{"formula": "ordered SrZn0.75Hg0.25As", "sg": "P1", "xc": "HSE06", "calculated band gap E_g [eV]": 0.7}
{"formula": "Li6S2Se", "sg": "I4/mmm", "case": "-1.5% biaxial strain in the (001) plane", "xc": "HSE06", "calculated band gap E_g [eV]": 4.0}
{"formula": "Nb3WO6", "sg": "R3", "xc": "HSE12", "calculated band gap E_g [eV]": 0.0}
{"formula": "Sr2Sn", "sg": "Fm-3m", "case": "at 8 GPa", "xc": "GLLB-SC", "calculated band gap E_g [eV]": 0.8}
{"formula": "ZrTaB4", "sg": "P6/mmm", "case": "1 + 1 superlattice", "xc": "HSE06", "calculated band gap E_g [eV]": 0.0}
{"formula": "CuAgGa2S2Se2", "sg": "P1", "xc": "PBEsol0", "calculated band gap E_g [eV]": 2.2}
{"formula": "Fr2Ga2As2O", "sg": "C2/m", "xc": "HSE06", "calculated band gap E_g [eV]": 1.5}
{"formula": "gahnite (zinc aluminate)", "case": "-1.5% biaxial strain in the (001) plane, other dimensions held", "xc": "HSE06", "calculated band gap E_g [eV]": 6.2}
{"formula": "NbNiCuIn", "sg": "F-43m", "xc": "HSEsol", "calculated band gap E_g [eV]": 0.0}
{"formula": "Al2Zr2O7", "sg": "Fd-3m", "xc": "optB88-vdW", "calculated band gap E_g [eV]": 0.0}
{"formula": "Au4Si", "sg": "Im-3m", "xc": "HISS", "calculated band gap E_g [eV]": 0.0}
{"formula": "Ba2ScTiO6", "sg": "Fm-3m", "xc": "r²SCAN", "calculated band gap E_g [eV]": 0.0}
{"formula": "ordered Cs0.5Rb0.5BrF", "sg": "I4mm", "case": "at 4 GPa", "xc": "B3LYP+SOC", "calculated band gap E_g [eV]": 3.9}
{"formula": "FeCo2Pb", "sg": "Fm-3m", "case": "on the lattice of FeCo2Ge", "xc": "r2SCAN+rVV10", "calculated band gap E_g [eV]": 0.0}
{"formula": "ordered Ga0.5Al0.5As0.5Sb0.5", "sg": "Pmc2_1", "case": "+0.5% biaxial strain in the (100) plane", "xc": "GGA-PBEsol", "remark": "doubtful: the gap is so narrow that the bands may be crossed or inverted", "calculated band gap E_g [eV]": 0.1}
{"formula": "ordered Ga0.75Al0.25N", "sg": "I-42m", "case": "-1.5% uniaxial strain along [001]", "xc": "TASK", "calculated band gap E_g [eV]": 3.5, "lab value": "Ga0.75Al0.25N (alloy, amorphous): optical gap = 4.1 eV (film, from transmission cutoff near 300 nm, UV-visible transmission)"}
{"formula": "RuMn", "sg": "R-3m", "xc": "HSE06", "remark": "not the ground state; doubtful", "calculated band gap E_g [eV]": 0.0}
{"formula": "Ta3As", "sg": "Pm-3n", "xc": "HSEsol", "calculated band gap E_g [eV]": 0.0}
{"formula": "TiMo3S5Se3", "sg": "P3m1", "case": "on the lattice of TiSn3S5Se3", "xc": "optPBE-vdW", "calculated band gap E_g [eV]": 0.0}
{"formula": "ordered In0.25Al0.75Sb0.5As0.5", "sg": "Cm", "case": "-0.8% biaxial strain in the (010) plane", "xc": "r2SCANh", "calculated band gap E_g [eV]": 0.9}
{"formula": "zinc dioxide (ZnO2)", "sg": "Pa-3", "xc": "QSGW", "calculated band gap E_g [eV]": 6.1, "lab value": "ZnO2 (Pa-3): band gap = 4.5 eV (nanostructure, optical measurement)"}
{"formula": "zinc carbodiimide (ZnCN2)", "sg": "R-3m", "xc": "DD-r2SCANH", "calculated band gap E_g [eV]": 4.1, "lab value": "ZnCN2 (I-42d): band gap = 4.32 eV (indirect gap)"}
{"formula": "Nb11Os", "sg": "Immm", "xc": "r²SCAN", "calculated band gap E_g [eV]": 0.0}
{"formula": "Cr6AlGe", "sg": "Pm-3", "xc": "HSE06", "calculated band gap E_g [eV]": 0.0}
{"formula": "SrAu2InSn", "sg": "Imm2", "xc": "HSE06", "calculated band gap E_g [eV]": 0.0}
{"formula": "Zn2Pt5Cu", "sg": "I4/mmm", "case": "on the lattice of Mg2Pt5Cu", "xc": "HSE06", "calculated band gap E_g [eV]": 0.0}
{"formula": "niobium mononitride (NbN)", "sg": "P-62m", "xc": "OFR2", "calculated band gap E_g [eV]": 0.0, "lab value": "NbN (phase not stated): band gap = 0 eV (a metal, no gap)"}
{"formula": "WPtS3Se", "sg": "P3m1", "xc": "GGA-PBEsol", "calculated band gap E_g [eV]": 0.0}
{"formula": "copper(I) dicyanamide (CuC2N3)", "sg": "Cmcm", "case": "+2% biaxial strain in the (001) plane", "xc": "HSE06+D3", "calculated band gap E_g [eV]": 4.0}
{"formula": "MgCdZnTe3", "sg": "P1", "xc": "DD-r2SCANH", "calculated band gap E_g [eV]": 2.8}
{"formula": "CaYIr2Ga", "sg": "Imm2", "case": "+1.5% shear strain between [001] and [100]", "xc": "HSE06", "calculated band gap E_g [eV]": 0.0}
{"formula": "ordered Si0.5Ge0.125Sn0.375", "sg": "Cm", "case": "-1% uniaxial strain along [100]", "xc": "MS2", "remark": "doubtful: the gap is so narrow that the bands may be crossed or inverted", "calculated band gap E_g [eV]": 0.1}